crystal & space group & system & theory & remark & result & experiment \\
\hline
monoclinic NaSr$_{2}$AcTe$_{2}$Se$_{2}$ & P2/m & [010] axis strained uniaxially by +1% & PET-OMat-S (machine-learned potential) & - & volume 34 A^3/atom & - \\
tetragonal VRuPt$_{2}$ & P4/mmm & - & WC & - & magnetization M 0.1 μB per atom & - \\
orthorhombic TaV$_{3}$N$_{4}$ & Cmm2 & - & PBEsol & - & lowest Γ-point phonon frequency excluding acoustic modes (imaginary reported as negative) 241.7 1/cm & - \\
cubic Pt$_{4}$Mg$_{3}$In$_{5}$ & P$\bar{4}$3m & - & rev-vdW-DF2 & - & E$_{f}$ -0.5 eV/atom & - \\
monoclinic ScAlNb$_{2}$O$_{8}$ & P2 & - & r²SCAN & - & E$_{f}$ -3.3 eV/atom & - \\
weberite-type La$_{3}$TaO$_{7}$ & Cmcm & [010] axis strained uniaxially by -1% & r2SCAN0+SOC & - & computed VBM–CBM gap 6.0 eV & unstrained La3TaO7 (orthorhombic weberite, Cmcm): band gap 4.6 eV \\
monoclinic Hf$_{10}$PbSi & C2/m & lattice fixed to that of Ti$_{10}$PbSi & r²SCAN & without LO-TO splitting & highest Γ-point phonon frequency 343 1/cm & - \\
4H-zinc(II) sulfide & P6$_{3}$mc & [11$\bar{2}$0] axis strained by +2%, remaining dimensions unchanged & Stillinger-Weber (force field) & - & E(ε) − E(0) 2.411 meV/atom; uniaxial stress (+ tensile, − compressive) 1.969 GPa & - \\
trigonal ZrSSe & P3m1 & (0001) plane strained biaxially by +3%, remaining dimensions unchanged & HSE12s & - & computed VBM–CBM gap 1.6 eV & unstrained ZrSSe (alloy, P-3m1): band gap 1.32 eV (optical absorption) \\
Ti2Pd3 & C2/m & - & PBEsol & - & D(E) averaged from about 0.2 eV below to about 0.2 eV above E$_{F}$ 1.037 states/eV per atom; directionally averaged bare plasma frequency 3.113 eV; ρ$_{0λ}$ averaged over transport directions 14.16 10⁻¹⁶ Ω m² & - \\
trigonal HfCrSi$_{2}$C$_{4}$ & P3m1 & - & r²SCAN & - & ρ$_{calc}$ 5.827 g cm⁻³; mean nearest-neighbour distance 1.935 angstrom; cell length a 3.214 angstrom; unit cell dimension c 10.66 angstrom; mean distance between the chromium site and the 4 closest atoms 1.950 angstrom & - \\
Zn2ZrN2 & P-3m1 & - & PET-OMAD-S (machine-learned potential) & - & volume 12 A^3/atom & - \\
orthorhombic NaPSSe$_{2}$ & Immm & - & HSE06 & - & ρ$_{calc}$ 2.798 g cm⁻³; mean nearest-neighbour distance 2.340 angstrom; cell length a 7.368 angstrom; b 8.534 angstrom; unit cell dimension c 9.209 angstrom; mean distance between the sodium site and the 10 closest atoms 3.511 angstrom & - \\
tetragonal Sr$_{4}$ZnAl & P4/mmm & lattice fixed to that of Ca$_{4}$ZnAl & WC & - & computed VBM–CBM gap 0.0 eV & - \\
monoclinic ordered CuAlS$_{1.5}$Te$_{0.5}$ & C2 & - & PBEsol & - & volume 20 A^3/atom & - \\
trigonal zinc hexafluorostannate & P312 & - & vdW-DF2 & - & bulk elastic modulus 50 GPa & - \\
cubic BaRaZrSnO$_{6}$ & F$\bar{4}$3m & - & LDA & - & ε$_{s}$ 25 & - \\
TiRuRhGe & F-43m & - & PBEsol & - & lowest Γ-point phonon frequency excluding acoustic modes (imaginary reported as negative) 111.9 1/cm & - \\
LiCaScF6 & P-6 & - & HSE06 & doubtful & CBM effective mass 4.08 mₑ & - \\
hexagonal magnesium nitride & P6$_{3}$/mmc & - & PBEsol & - & ε$_{s}$ 14 & - \\
tetragonal Pb$_{2}$BiNbO$_{6}$ & P4/mmm & - & r2SCAN+rVV10 & doubtful: it includes the strain energy of another functional's geometry & E$_{f}$ -1.6 eV/atom & - \\
BeAg2IBr3 & Cm & - & PBEsol & - & VRH shear modulus G 5.32 GPa; isotropic Young's modulus in the Voigt–Reuss–Hill (VRH) scheme 14.59 GPa; highest Gamma-point phonon wavenumber of the calculated cell 487.9 1/cm; enthalpy of mixing ΔH$_{mix}$ from the I$\bar{4}$2m end members BeAg$_{2}$I$_{4}$ and BeAg$_{2}$Br$_{4}$ -0.949 meV/atom; Poisson's ratio from the Hill-averaged bulk and shear moduli 0.372; v$_{L}$ (polycrystal) 2.341 km/s & - \\
Ca2SeF2 & I4/mmm & - & HSE06 & - & CBM effective mass 1.27 mₑ & - \\
tetragonal CaPtMnSi$_{2}$ & I$\bar{4}$m2 & - & PBEsol+DMFT & - & max. long-lived d moment (PM state) 2.551 μB; max. instantaneous d moment 2.977 μB & - \\